revPBE gives trigonal ScInAlN3 (P3m1, trigonal) (remark: doubtful: it includes the strain energy of another functional's geometry) a ΔH_f of -0.85 eV atom⁻¹.
MACE-MPA-0 (machine-learned potential) gives rhombohedral CdHfO3 (cadmium hafnate) (R3c, rhombohedral) a ΔH_f of -2.69 eV atom⁻¹.
MACE-MPA-0 (machine-learned potential) predicts that a sheet of HfTe2 (P-3m1) (1 layer) (remark: doubtful: it includes the strain energy of another functional's geometry) has a ΔH_f of -0.84 eV atom⁻¹.
LDA predicts that monoclinic HfSnS4 (C2/m, monoclinic) (remark: doubtful: it includes the strain energy of another functional's geometry) has a ΔH_f of -1.03 eV atom⁻¹.
r²SCAN gives Pb2SnSe3 (I4/mmm) a ΔH_f of -0.59 eV atom⁻¹.
r²SCAN gives orthorhombic ordered TaNbMo0.5W0.5P3 (Amm2, orthorhombic) a ΔH_f of -0.89 eV atom⁻¹.
PBE+D4 gives hexagonal cupric sulfide (remark: doubtful: it includes the strain energy of another functional's geometry) a ΔH_f of -0.27 eV atom⁻¹. Experiment gives it a formation enthalpy of -53 kJ/mol (hexagonal).
WC gives Zn4SeS3 (P-43m) (remark: doubtful: it includes the strain energy of another functional's geometry) a ΔH_f of -0.77 eV atom⁻¹.
PET-OMAD-S (machine-learned potential) predicts that trigonal ordered Ta0.5Nb0.5N (P31m, trigonal) has a ΔH_f of -1.31 eV atom⁻¹.
GGA-PBEsol gives trigonal K2TeO3 (potassium tellurite) (P-3, trigonal) a ΔH_f of -1.56 eV atom⁻¹.
r²SCAN gives β-TaNO (P21/c) (remark: doubtful: it includes the strain energy of another functional's geometry) a ΔH_f of -2.20 eV atom⁻¹.
r²SCAN gives rhombohedral ordered SnS1.25Se0.75 (R3m, rhombohedral) a ΔH_f of -0.46 eV atom⁻¹.
LDA predicts that rhombohedral InScO3 (R3c, rhombohedral) (remark: doubtful: it includes the strain energy of another functional's geometry) has a ΔH_f of -2.90 eV atom⁻¹.
GGA-PBE predicts that Ti6V3WSi6 (P312) has a ΔH_f of -0.71 eV atom⁻¹.
LDA predicts that alpha-quartz silicon dioxide (remark: doubtful: it includes the strain energy of another functional's geometry) has a ΔH_f of -3.16 eV atom⁻¹. When it is measured, the formation enthalpy is -911 kJ/mol, or -3.15 eV/atom (α quartz, 298.15 K).
PET-OMat-S (machine-learned potential) predicts that orthorhombic ordered In0.5Ga0.5Sb (Pmn2_1, orthorhombic) has a ΔH_f of -0.11 eV atom⁻¹.
r²SCAN predicts that monoclinic ZrPtS2Se2 (Pm, monoclinic) (remark: doubtful: it includes the strain energy of another functional's geometry) has a ΔH_f of -0.97 eV atom⁻¹.
SevenNet-l3i5 (machine-learned potential) predicts that L12 TiPd3 has a ΔH_f of -0.64 eV atom⁻¹. In experiments on TiPd3 (P63/mmc), the formation enthalpy is -260 kJ/mol, or -0.674 eV per atom.
LDA predicts that rhombohedral TiNbC2 (R-3m, rhombohedral) (remark: doubtful: it includes the strain energy of another functional's geometry) has a ΔH_f of -0.85 eV atom⁻¹.
GGA-PBEsol gives MnP-type nickel germanide a ΔH_f of -0.37 eV atom⁻¹.
PBE+D3(BJ) gives Cd2ZnCl6 (C2/m) a ΔH_f of -1.18 eV atom⁻¹.
GGA-PBE gives rock-salt cesium iodide a ΔH_f of -1.67 eV atom⁻¹. When CsI (Pm-3m) is measured, the formation enthalpy is -346.6 kJ/mol (298.15 K, evaluated thermochemical data).
GGA-PBEsol predicts that tetragonal ordered Fe2Co3Al0.5Ga0.5 (I4/mmm, tetragonal) (remark: doubtful: it includes the strain energy of another functional's geometry) has a ΔH_f of -0.17 eV atom⁻¹.
MACE-MPA-0 (machine-learned potential) predicts that monoclinic ordered Sn0.75Ge0.25O2 (C2/m, monoclinic) has a ΔH_f of -1.79 eV atom⁻¹.